Formula; Symmetry; Theory; Result; measured
CdMnTe2; #8; DFT (PBEsol); calculated energy gap 0.92 eV; CdMnTe2 (alloy, F-43m): band gap = 2.1 eV (293 K, optical absorption edge)
ordered Ga0.8Al0.2As; #160; GFN1-xTB (tight binding); softest optical mode frequency at q = 0 (negative if unstable) 35.65 cm^-1; -